Computed values

We ran DFT (LDA) on MoN (P6₃/mmc, No. 194) and found that its mean atomic volume is 9.7 Å3/atom. Experiment gives MoN (P63mc) a volume of 10.01 Å³/atom (diffraction).
We ran DFT-PBEsol on Ta₃Si₃C₅ (Cm, No. 8) and found that its ρ_calc is 9.891 g/cc, its average nearest-neighbor distance ⟨dNN⟩ is 1.930 Å, its a-axis length is 4.535 Å, its cell length b is 10.02 Å, its length of lattice vector c is 5.506 Å and its β (conventional cell) is 112.8 deg.
We ran DFT-PBE on W₄FeNiP₆ (C2/m, No. 12) and found that its enthalpy of formation is -0.40 eV per atom.
We ran DFT (LDA) on Co₆PtNi (P-6m2, No. 187) (uniaxially strained by +1.6% along [0001]) and found that its magnetic moment is 1.35 μ_B/atom.
When HfSiC₂ (Cm, No. 8) is calculated with DFT-PBEsol, the calculated minimum direct energy gap is 0.457 eV.
When CsRbCd2F6 (Fm-3m) (+2% uniaxial strain along [111], other dimensions held) is calculated with RPBE, the electron effective mass m* is 0.43 mₑ.
We ran DFT-r2SCAN on MgZnO2 (Cm) (remark: doubtful: it includes the strain energy of another functional's geometry) and found that its enthalpy of formation is -2.30 eV per atom.
When SnOS (P2₁3, No. 198) (uniaxially strained by +3% along [110]) is calculated with DFT-PBE, the ρ_calc is 5.616 g/cc, the average nearest-neighbor distance ⟨dNN⟩ is 2.295 Å, the shortest bond length from S to its first coordination sphere is 2.611 Å, the largest S–ligand distance in the first coordination shell is 3.363 Å and the mean lateral strain ε_lat is -1.106 %. In experiments on unstrained SnOS (phase not stated), the density is 5.31 g/cm³ (experimental, not X-ray).